DFT results

## tetragonal CuZrMg in P4/nmm
rev-vdW-DF2 results
average DOS within approximately ±0.2 eV of the Fermi level: 0.457 states/eV per atom

## tetragonal Fe2TiSr3O9 in P4/mmm
HSE results
net spin moment: 0.53 μ_B/atom

## tetragonal MgK2Br2Cl2 in I4/mmm
GGA-PBEsol results
ε_s: 8.6

## cubic Hf4BN3 in Pm-3m
HSE12s results
calculated energy gap: 0.00 eV

## tetragonal GaRu2Sc3 in P4/mmm
HSE results
lowest optical phonon frequency at Γ (imaginary shown as negative): 107.4 1/cm

## tetragonal Pt2YGe2 in I4/mmm
vdW-DF-cx results
ΔH_f: -0.82 eV atom⁻¹

## tetragonal Fe2NpSi2 in I4/mmm, +3% (001) biaxial strain
PBEsol+SOC results
remark: doubtful
average DOS within approximately ±0.2 eV of the Fermi level: 1.696 states/eV per atom
largest single-site spin moment (m_max): 0.013 Bohr magnetons

## C26H10N4 in P-1, at 8 GPa
r²SCAN+D3(BJ) results
volume: 8.2 Å3/atom
experimental value: C26H10N4 (P-1) at ambient pressure: volume = 12.45 Å³/atom (100 K, diffraction)

## monoclinic C3H3BrN2O3 in P21/m
rVV10 results
electron band mass: 4.12 m_0

## Ru2Ni3Al3Si2 in Amm2, +1% biaxial strain in the (001) plane
HSE results
volume: 12.1 Å3/atom

## Nb3TeI7 in P3m1, +1.6% uniaxial strain along [11-20]
TASK results
calculated energy gap: 0.86 eV

## monoclinic MgCa4SrSe6 in C2/m
r²SCAN results
ΔH_f: -2.16 eV atom⁻¹

## tetragonal Al2CuRh in P4/mmm
LDA results
calculated energy gap: 0.00 eV

## NiPt3Se4 in Fmmm
AM05 results
average DOS within approximately ±0.2 eV of the Fermi level: 0.502 states/eV per atom

## orthorhombic CdMg2CaSe4 in Fmmm
MN15 results
calculated energy gap: 3.56 eV

## orthorhombic SnGeSe2 in Pmn21
HSE results
remark: doubtful: it includes the strain energy of another functional's geometry
energy relative to the ordered P21/c structure: 3.988 meV per atom

## tetragonal CuMo4Ti5 in P4/mmm
LDA results
average DOS within approximately ±0.2 eV of the Fermi level: 1.317 states/eV per atom

## tetragonal CsO4Cl in P42/nmc
GGA-PBEsol results
unit cell dimension a: 5.533 Å
lattice constant c: 7.726 Å
density ρ: 3.262 g/cm3
mean distance to the closest neighbouring atom: 1.757 Å
experimental value: CsO4Cl (orthorhombic, Pnma): density = 3.327 g/cm³ (277 K)

## orthorhombic In2BiLaO6 in Pmn21
r²SCAN results
electron band mass: 0.97 m_0

## tetragonal Rh6CrY in P4/mmm
PET-OMat-S (machine-learned potential) results
ΔH_f: -0.29 eV atom⁻¹

## Ga2S3 in R-3m, at 1.5 GPa
PET-OMAD-S+D3(BJ) (machine-learned potential) results
volume: 17.1 Å3/atom
experimental value: Ga2S3 (Cc) at ambient pressure: volume = 21.34 Å³/atom (294 K, diffraction)

## BaAg2Ge2 in I4/mmm, +2.4% uniaxial strain along [100]
MVS results
average DOS within approximately ±0.2 eV of the Fermi level: 0.368 states/eV per atom

## monoclinic C5F3BrOS in P21/c
HSE06+D3 results
avg. 1NN shell distance (F site): 1.329 Å

## tetragonal Co5Fe3Mn2 in P4/mmm, P = 6 GPa
GGA-PBEsol results
unit cell dimension a: 2.409 Å
lattice constant c: 17.15 Å
density ρ: 9.545 g/cm3
mean distance to the closest neighbouring atom: 2.398 Å
shortest Co–neighbor distance in the first coordination shell: 2.387 Å
d_max from Co to its first coordination shell: 2.447 Å